Computed values

Calculations on Lu7BiMo4O24 (P1) with r2SCAN+U yield a ΔE_f of -2.96 eV per atom.

Calculations on paraelectric LiNbO3 with hybrid DFT (HSE06) yield a ΔE_f of -2.63 eV per atom. Experimentally, LiNbO3 (rhombohedral, R3c) has a formation enthalpy of -1342 kJ/mol (powder, 298 K, oxide melt solution calorimetry with thermochemical cycle).

With DFT (r2SCAN), we obtain for Zr3B4S (R-3m, rhombohedral) a ΔE_f of -1.18 eV per atom.

With r2SCAN+rVV10, we obtain for SiSF8 (P21/m) a ΔE_f of -2.59 eV per atom.

Calculations on ZrTcGe (P-62m, hexagonal) with DFT (PBEsol) yield a ΔE_f of -0.77 eV per atom.

With hybrid DFT (HSE06), we obtain for La4InAl3N8 (P3_121, trigonal) a ΔE_f of -1.22 eV per atom.

Calculations on LiSn2N3 (Cmc2_1, orthorhombic) with DFT (r2SCAN) yield a ΔE_f of -0.12 eV per atom.

With DFT (LDA), we obtain for La2InH (P4/nmm) a ΔE_f of -0.52 eV per atom.

With DFT (r2SCAN), we obtain for Li3Pd4Be16Al (I-42m, tetragonal) a ΔE_f of -0.34 eV per atom.

Calculations on TiTaB2 (P2_1/m, monoclinic) with DFT (r2SCAN) yield a ΔE_f of -0.91 eV per atom.

Calculations on ZrNbAl6 (P4/mmm, tetragonal) with DFT (r2SCAN) yield a ΔE_f of -0.48 eV per atom.

Calculations on YZr5N4 (C2/m, monoclinic) with DFT (r2SCAN) yield a ΔE_f of -1.54 eV per atom.